Ni3(PO4)2 (P21/c): calculated and measured properties

### Volume
| source | value | notes |
|---|---|---|
| experiment | 10.65 Å³/atom | diffraction |
| experiment | 10.65 Å³/atom | diffraction |
| r2SCAN+U | 11.89 Å³/atom | calculated |
| r2SCAN | 11.77 Å³/atom | calculated |

### Band gap
| source | value | notes |
|---|---|---|
| experiment | 4.74 eV | powder, diffuse reflectance |
| r2SCAN | 2.10 eV | calculated |
| r2SCAN+U | 3.53 eV | calculated |